GGA-PBE gives the hafnium germanide HfGe in P-3m1, No. 164 a calculated band gap of 0.0 eV. As measured, HfGe (Pnma) has a band gap of 0 eV (metallic, no gap).